linear response in r2SCAN run on Heusler ScCu2In (Fm-3m) finished: total EPC strength = 0.29
phonons alone in r2SCAN, at 300 K run on Al2 N1 O1 Ti4 (#164) finished: electron mean free path λ at room temperature (r2SCAN, with any SOC correction) = 4.1 nm, resistivity due to electron-phonon scattering at room temperature = 46.36 uOhm cm
r²SCAN run on Ni₂Si (dinickel silicide) (#189) finished: atomic volume = 10.7 Å³ per atom; vs measured: Ni2Si (P63/mmc): volume 10.51 Å³/atom (diffraction)
HSE06, on the structure from r2SCAN+U, of the electrons alone, at long wavelengths run on Ca1 Cr1 La1 O6 Ti1 (#7) finished: index of refraction calculated with HSE06 = 2.225, HSE06 birefringence = 0.009
r2SCANh run on CaCN₂ (calcium carbodiimide) (#166) finished: calculated minimum direct band gap = 5.50 eV, crystallographic density Dx = 2.30 g/cm3, decomposition energy ΔEd (compound minus competing phases) = -460 meV per atom; vs measured: density 2.29 g/cm³ (trigonal, 293 K)
r²SCAN run on Mn₃Sn₂ intermetallic (#62), (102) surface finished: surface energy σ = 1.00 J/m²
PBEsol run on RuSn4 (Ccce), (131) surface finished: workfunction = 4.15 eV
perturbation theory (r2SCAN) run on Cu2 S2 Se2 Si1 Zn1 (#7), temperature: 600, bands: hse06, carriers: holes, doping: 19 finished: high-frequency dielectric constant used as input to AMSET = 7.3
HSE06 run on hafnium tin oxide Hf₃SnO₈ (#1) finished: calculated band gap = 5.41 eV
linear response in PBEsol run on NaAu₄In₂ intermetallic (#140) finished: total EPC strength = 0.42
r2SCAN+rVV10 run on CsCoP (P4/nmm) finished: total magnetic moment per atom = 0.19 μ_B/atom
derived from AMSET without the carriers' screening of phonons (r2SCAN's bands fitted to HSE06's, with spin-orbit coupling), and from the phonons' Boltzmann equation (r2SCAN) run on Ga4SnO8 (C2/m) finished: dimensionless figure of merit at 900 K, optimised over electron concentration, with the phonon thermal conductivity scaled from 300 K = 0.048
r²SCAN run on palladium gold hydride Pd₃Au₂H (#44), (010) surface finished: surface energy σ = 1.31 J/m²
r2SCAN+rVV10 run on Al4 As4 Se1 Zn1 (#160) finished: B0 = 75 GPa
r2SCAN+rVV10 run on cesium silver zirconium telluride CsAgZrTe₃ (#36) finished: B0 = 24 GPa
r²SCAN run on PdCu5Al2 (P-4m2), (112) surface finished: workfunction = 4.86 eV